DFT results

Al [I4/mmm] by PBEsol => bulk modulus 82 GPa; vs lab value: Al (Fm-3m): bulk modulus 76 GPa (polycrystal, average value)
Ca3Cd2Hg [P-3m1] by PET-OMAD-S (machine-learned potential) => bulk modulus 37 GPa
VAlN2 [P-4m2] by MACE-MPA-0 (machine-learned potential) => bulk modulus 155 GPa
HfSiC2 [P3m1] by PET-OMat-S (machine-learned potential) => bulk modulus 156 GPa
K4HCl3 [Pm-3m] by PBEsol => bulk modulus 18 GPa
HfTaC2 [P4/nmm], (2+2) SL by PBEsol => bulk modulus 295 GPa
Mg2TeSe [Cm] by PET-OMAD-S (machine-learned potential) => bulk modulus 38 GPa
zinc blende ZnS by PBEsol => bulk modulus 80 GPa; vs lab value: bulk modulus 78 GPa (cubic, polycrystal, 293 K)
TlBiS2 [R-3m], external pressure of 6 GPa by PBEsol => bulk modulus 73 GPa; vs lab value: TlBiS2 (R-3m) at ambient pressure: bulk modulus 37.6 GPa
NbW2 [I4/mmm] by PBEsol => bulk modulus 275 GPa
Al4P3N [P-43m] by PBEsol => bulk modulus 104 GPa
PdAgSn2 [P-3m1] by PET-OMat-S (machine-learned potential) => bulk modulus 64 GPa
alpha-Ti [P63/mmc] by PBEsol => bulk modulus 119 GPa; vs lab value: bulk modulus 105.1 GPa (α (hcp))
AlBN2 [R3m], biaxially strained by -1.6% in the (0001) plane by PBEsol => bulk modulus 279 GPa
VTiSi4 [F222] by PET-OMat-S (machine-learned potential) => bulk modulus 157 GPa
rock salt ScAs [Fm-3m] by PET-OMat-S (machine-learned potential) => bulk modulus 83 GPa
LuLi [Pm-3m] by r2SCAN => bulk modulus 34 GPa
HfZrCN [P3m1] by PBEsol => bulk modulus 249 GPa
L12 AlCu3 [Pm-3m] by PET-OMAD-S (machine-learned potential) => bulk modulus 137 GPa
alpha-MoB2 by PBEsol => bulk modulus 321 GPa; vs lab value: bulk modulus 317 GPa (powder, synchrotron XRD in a diamond anvil cell to 32.1 GPa)
NbAs [I41md], external pressure of 2.5 GPa by PET-OMAD-S (machine-learned potential) => bulk modulus 166 GPa; vs lab value: NbAs (tetragonal, I41md): bulk modulus 180 GPa (high-pressure XRD)
TiWMoNi [F-43m] by LDA => bulk modulus 248 GPa
Al4As3Sb [P3m1] by PBEsol => bulk modulus 66 GPa
K2NiF4-type Ba2SnO4 by PET-OMAD-S (machine-learned potential) => bulk modulus 104 GPa
MgAgAs-type YAuPb by PET-OMAD-S (machine-learned potential) => bulk modulus 75 GPa
InAlN2 [R-3m], using the ScAlN2 cell parameters by PET-OMAD-S (machine-learned potential) => bulk modulus 302 GPa
Hf3MoN4 [P-6m2] by PET-OMAD-S (machine-learned potential) => bulk modulus 269 GPa
L12 Pd3Sn [Pm-3m], using the Pd3Pb cell parameters by PBEsol => bulk modulus 137 GPa
YNi2P2 [I4/mmm] by PBEsol => bulk modulus 162 GPa
Ru2CuAl [Fm-3m] by PBEsol => bulk modulus 230 GPa
CsI [Fm-3m] by PET-OMAD-S (machine-learned potential) => bulk modulus 9 GPa; vs lab value: CsI (phase not stated): bulk modulus 12.6 GPa (298 K, adiabatic, from single-crystal elastic constants, ultrasonic)
IrCuAl2 [P-6m2] by PBEsol => bulk modulus 161 GPa